DFT results

Compound; Space group; Case; Functional; Remark; Result; expt.
PbSnHgTe3; #44; -; DFT (r2SCAN); -; density of states within about 0.2 eV of the Fermi energy 0.344 states/eV per atom; -
Ba3SSe2; #164; -1% biaxial strain in the (11-20) plane; hybrid DFT (HSE06); -; out-of-plane strain normal to (11-20) 0.746 %; -
MgIn2S4; #166; -; DFT (LDA); -; mean atomic volume 23.0 Å³ per atom; MgIn2S4 (Fd-3m): volume 21.80 Å³/atom (diffraction)
Na4SrTe2F2; #123; at 2 GPa; rev-vdW-DF2; -; mean atomic volume 26.1 Å³ per atom; -
BaPbAg2Te2F2; #99; -; CAM-B3LYP; -; calculated E_gap 4.15 eV; -
ZnZr4In5; #123; -; DFT (LDA); doubtful: it includes the strain energy of another functional's geometry; ΔHf -0.26 eV/atom; -
SnZn5Te6; #156; -; GLLB-SC; -; CBM effective mass 0.67 m₀; -
Ti3Au; #123; on the lattice of Zr3Au; PBEsol+DMFT; -; "largest long-lived d-shell local moment in the paramagnetic state 0.430 μB; largest instantaneous d-electron local moment 1.750 μB; quasiparticle mass enhancement 1/Z 1.364"; -